First-principles data

At the r2SCAN meta-GGA level, GeIn [No. 225] shows a mean atomic volume of 23.2 Å³/atom.
At the r2SCAN meta-GGA level, Mn₅O₁₂Si [No. 65] shows a mean atomic volume of 8.9 Å³/atom.
According to r2SCAN meta-GGA, BiCrTi₅V [No. 25] has a calculated density of 6.57 g/cm³, an energy of cohesion of 4.22 eV per atom and an electronic density of states at the Fermi level N(EF) of 1.05 per eV per atom.
At the r²SCAN+rVV10 level, CdBr2 [Pa-3] shows a bulk elastic modulus of 50 GPa.
According to r²SCAN+rVV10, O₆RhSbTe [No. 9] has a mean atomic volume of 11.8 Å³/atom.
According to r2SCAN meta-GGA, AlIn₂MnO₆ [No. 187] has a mean atomic volume of 11.2 Å³/atom.
According to diffusion Monte Carlo on cohesion (with LDA's fixed nodes), Mg₂Sb₂Sr [No. 164] has an atomisation energy per atom calculated with diffusion QMC of 2.89 eV per atom.
According to r2SCAN meta-GGA, OSn₂Ti₆ [No. 139] has a mean atomic volume of 16.2 Å³/atom.
According to r²SCAN+rVV10, the (010) surface of PdAg2S [Cmcm] has an electron work function of 4.63 eV.
According to r2SCAN meta-GGA, AuMnNbSiSn [No. 12] (remark: the magnetic order is undecided) has a largest atomic magnetic moment of 3.65 μB, a magnetization of 0.30 T, an absolute DOS spin polarization at EF of 17 % and a ferromagnetic stabilization energy relative to the lowest competing magnetic order of 0.0 meV per magnetic atom.
According to r²SCAN+rVV10, TiIr2O7 [P21/c] has a mean atomic volume of 10.7 Å³/atom.
At the r²SCAN+rVV10 level, Mg2Ti2Se5 [P21/m] (remark: the magnetic order is undecided) shows a net magnetic moment μ of 0.22 μ_B/atom.
According to r2SCAN meta-GGA, InN₆W₂Y [No. 146] has a calculated density of 8.94 g/cm³, an E_hull (compound itself excluded from the hull) of 103 meV/atom and an energy of cohesion of 5.79 eV per atom.
According to r²SCAN+rVV10 with independent particles and HSE06's gap, F₂MoO₄Ti [No. 11] (gap: HSE06, wavelength: 589, thickness: 500) has a variation of the optical absorption onset with polarisation of 0.48 eV, an α at λ = 589 nm of 0.00 per μm, a photovoltaic efficiency limit for an absorber thickness of 500 nm of 0.0 %, an ion-clamped dielectric constant within the independent-particle approximation (IPA) of 4.59 and a reciprocal dispersive power of 20.7.
At the r2SCAN meta-GGA level, Au₂InSnThY [No. 115] shows a calculated density of 9.99 g/cm³, an E_hull (compound itself excluded from the hull) of 6 meV/atom and an energy of cohesion of 4.60 eV per atom.
At the r2SCAN meta-GGA level, MgCo3Zn2 [R3m] shows a net magnetic moment μ of 0.72 μ_B/atom.
According to r2SCAN meta-GGA, HfIn₂O₅ [No. 63] has a net magnetic moment μ of 0.00 μ_B/atom.
According to derived from G0W0@HSE06, CsORb [No. 166] has a band gap increase from HSE06 to G0W0 of 0.75 eV.
At the r2SCAN meta-GGA level, In2W2O5 [P21/c] shows a calculated density of 8.44 g/cm³, an E_hull (compound itself excluded from the hull) of 27 meV/atom, an energy of cohesion of 5.60 eV per atom and an electronic density of states at the Fermi level N(EF) of 0.19 per eV per atom.
According to r²SCAN+rVV10, HoMnPS [No. 36] has a ΔHf of -1.48 eV per atom.
At the r²SCANh level, BaTiS3 [Cmc21] shows a mean atomic volume of 23.3 Å³/atom. In the lab, BaTiS3 (P63/mmc) shows a volume of 22.92 Å³/atom (diffraction).
At the the relaxation of a second structure type (r²SCAN) level, β-HPd shows a DFT band gap of the zinc-blende phase of 0.00 eV.
According to r2SCAN meta-GGA, GaN₅Y₄ [No. 29] has a calculated Eg (direct) of 0.63 eV.
According to r2SCAN meta-GGA, CdO₂Zr₂ [No. 139] has a bulk elastic modulus of 118 GPa.
According to r²SCAN+rVV10, BiIr₂O₇ [No. 41] has a mean atomic volume of 12.8 Å³/atom.
At the HSE06 hybrid DFT level, MgSi₈Sr₃ [No. 164] shows a calculated Eg of 0.75 eV.
According to r2SCAN meta-GGA, LiN₄Ti₂V [No. 119] has a ΔHf of -1.52 eV per atom.
According to r2SCAN meta-GGA, CaFeGe [No. 129] has a mean atomic volume of 20.1 Å³/atom.
At the r2SCAN meta-GGA level, a (20-21) slab of AsCoMn [No. 189] shows an electron work function of 4.28 eV.
At the r2SCAN meta-GGA level, La₂PrScSe₆ [No. 58] (without spin polarization) shows a mean atomic volume of 26.5 Å³/atom.
According to r²SCAN+U, Cr₂GeO₅ [No. 141] has a ΔHf of -2.17 eV per atom.
According to r2SCAN meta-GGA, Co₆GeNi [No. 225] has a net magnetic moment μ of 1.38 μ_B/atom.